r²SCAN predicts that SrC₃F (P-3m1) has a volume of 13 A^3/atom. G0W0@r2SCAN (with r2SCAN's spin-orbit coupling added) predicts that ZnIn₂SnP₄ (I-4) has a minimum vertical band gap from one-shot GW with spin-orbit coupling of 1.50 eV and a lowest direct bandgap relative to the fundamental bandgap (one-shot GW with spin-orbit interaction) of 0.00 eV. r2SCAN+rVV10 predicts that Tl₃InTe₄ (I-42m) has a ΔEf of -0.4 eV/atom. HSE06 gives SrGe₂As₂ (R-3m) a calculated direct band gap of 0.13 eV. r²SCAN predicts that Fe₂Co₃Al (Cmmm) has a bulk elastic modulus of 205 GPa. r²SCAN gives Y₃NiRh₂ (Pnma) a volume of 21 A^3/atom. r2SCAN+rVV10 gives BaZrPo₃ (Pnma) a bulk elastic modulus of 36 GPa. r2SCAN+rVV10, for the best-conducting or the mean polarisation gives MgAl₂ (P4/nmm) a lowest plasmon excitation energy (polarization-averaged or polarized along the best-conducting direction) of 14.20 eV. BSE on r2SCAN gives Li₃(O₂)F (P6₃/mmc) a X-ray linear dichroism (XLD) at the oxygen K edge of 17.10 Mb and a BSE core-exciton binding energy of the first O K-edge peak of 6.6 eV. r2SCAN+rVV10 predicts that Sn₃Si₄As₃P₄ (P-6) (temperature: 300) has a mean κ_lat at 300 K with no phonon–isotope scattering (r2SCAN phonon BTE) of 32.46 W/m-K, a fractional four-phonon contribution to the inverse lifetime of heat-carrying phonons at 300 K from Boltzmann transport theory at the r2SCAN level of 15.8 % and a phonon MFP at 50% of cumulative κL at 300 K from the Boltzmann transport equation with r2SCAN of 182.4 nm. r2SCAN+rVV10 gives YScSnSe₄ (R3m) a net magnetization of 0.0 μB per atom. a photodiode's simulation (drift-diffusion from r2SCAN and HSE06, with an input set by hand) predicts that AlN (Pbam) (wavelength: 193, thickness: 2000, diameter: 80, bias: 5, gap: HSE06, bands: semilocal, hole mobility: 30, shift: 0.49) (remark: with an input set by hand) has a quantum efficiency at a wavelength of 193 nm of 100 %. r²SCAN predicts that BaC₂ (Cmce) has a D_calc of 3.86 g/cm3, an energy above the lowest-energy combination of other phases of 48 meV per atom and a cohesion energy of 5.84 eV/atom. As measured, BaC2 (tetragonal, I4/mmm) has a density of 3.895 g/cm³ (X-ray). r2SCAN+rVV10 gives the (102) facet of BaInSbF (P4/nmm) a surface energy σ of 0.4 J/m². r²SCAN predicts that MnFeB (C2/m) has a largest atomic magnetic moment of 2.55 μB, a magnetization of 0.00 T, a magnitude of the spin polarization at the Fermi level of 0.00 % and an energy by which FM order is favored over the best competing order of -5 meV per magnetic atom. r²SCAN predicts that the (100) facet of KBa₃Ta₄O₁₂ (Im-3m) has a surface energy σ of 1.2 J/m². r²SCAN predicts that the (001) facet of MgGa₂O₄ (P4₁22) (remark: may be polar) has a surface energy σ of 2.2 J/m². r²SCAN gives the (100) surface of ZnScGaS4 (I-4) a surface energy σ of 0.5 J/m². r²SCAN predicts that LiCuF₄ (I4/mcm) has a calculated Eg of 1.4 eV. HSE06 predicts that CeTaO4 (P21/c) has a calculated Eg of 3.7 eV. r²SCAN predicts that scheelite-type BaMoO₄ (I4₁/a) has a ΔEf of -2.8 eV/atom. In experiments on BaMoO4 (I41/a), the formation enthalpy is -1547 kJ/mol (powder, 298.15 K, solution calorimetry). r2SCAN+rVV10 gives In3Ta2O6 (P63/mcm) a volume of 16 A^3/atom. HSE06 predicts that ZnAlON (Pna2₁) has a BTE-calculated κ_latt in the direction of easiest heat flow at 300 K (DFT-HSE06) of 19.76 W/m-K. r²SCAN gives LiSn₂As₂ (R-3m) a ΔEf of -0.3 eV/atom. r²SCAN gives Cu2MgHfO4 (P2/m) (temperature: 300) a highest principal lattice thermal conductivity (LTC) at 300 K from an r2SCAN phonon BTE calculation of 8.40 W/m-K, a mean κ_lat at 300 K with no phonon–isotope scattering (r2SCAN phonon BTE) of 6.36 W/m-K, a fractional four-phonon contribution to the inverse lifetime of heat-carrying phonons at 300 K from Boltzmann transport theory at the r2SCAN level of 20.8 %, a phonon MFP at 50% of cumulative κL at 300 K from the Boltzmann transport equation with r2SCAN of 14.4 nm, a κ_lat along the a axis at 300 K from the phonon Boltzmann equation in r2SCAN of 4.07 W/m-K and a r2SCAN lattice thermal conductivity κL in the b direction at 300 K from the phonon Boltzmann equation of 6.45 W/m-K. Boltzmann equation in PET-OMat, on a structure that the potential relaxed and DFT didn't predicts that MgNiO2 (P4/mmm) (temperature: 300) has a fractional contribution of the wave-like channel to κph at T = 300 K from the BTE using a machine-learning potential (MLP) of 1.08 %, a fraction of the scattering of heat-carrying phonons arising from four-phonon (4ph) processes at 300 K in a Boltzmann transport calculation with a machine learning interatomic potential (MLIP) of 7.9 %, a mean free path above which phonons carry half of the heat at 300 K (Boltzmann transport, machine-learned potential) of 193.6 nm, a κph(300 K) along a from Boltzmann transport with a machine-learned force field of 32.80 W/m-K, a bb component of the lattice thermal conductivity tensor at 300 K (BTE with MLIP force constants) of 32.80 W/m-K and a κL along c at 300 K (MLIP-BTE) of 30.58 W/m-K. Boltzmann equation in PET-MAD, on a structure that the potential relaxed and DFT didn't predicts that LiNi3CoO8 (R-3m) (temperature: 300) has a fractional contribution of the wave-like channel to κph at T = 300 K from the BTE using a machine-learning potential (MLP) of 5.27 %, a fraction of the scattering of heat-carrying phonons arising from four-phonon (4ph) processes at 300 K in a Boltzmann transport calculation with a machine learning interatomic potential (MLIP) of 10.9 %, a mean free path above which phonons carry half of the heat at 300 K (Boltzmann transport, machine-learned potential) of 47.8 nm, a κph(300 K) along a from Boltzmann transport with a machine-learned force field of 36.26 W/m-K, a bb component of the lattice thermal conductivity tensor at 300 K (BTE with MLIP force constants) of 36.26 W/m-K and a κL along c at 300 K (MLIP-BTE) of 0.60 W/m-K. r²SCAN gives BaIr₂ (Fd-3m) a ΔEf of -0.1 eV/atom. strained cells' levels (r2SCAN, without spin-orbit coupling) predicts that Ag₃Au₃Ta₂Te₈ (R3m) (temperature: 300, bands: hse06, carriers: holes, doping: 19) has a hole deformation potential of 1.3 eV. a learned potential, quasi-harmonic to first order, on a structure that the potential relaxed and DFT didn't gives SiOS (I-43m) an αc (300 K, MLIP) of 5.1 ×10⁻⁶ K⁻¹. r2SCAN+rVV10 predicts that Ca₂SnSiO₄IBr (P-1) has a D_calc of 4.24 g/cm3 and a cohesion energy of 5.26 eV/atom. r²SCAN predicts that the (201) facet of Ti₄N₃ (C2/m) has a surface energy σ of 2.1 J/m².